crystal  symmetry  experimental value  method  cell volume per atom [Å3/atom]
UWB$_4$  Cmmm  -  DFT-r2SCAN  10.6
brannerite-type magnesium metavanadate  C2/m  volume 11.28 Å³/atom (diffraction)  DFT-r2SCAN  11.2
LiSrH$_2$I  P4/nmm  -  DFT-r2SCAN  21.9
PtBeZn  Cmcm  -  DFT-r2SCAN  12.2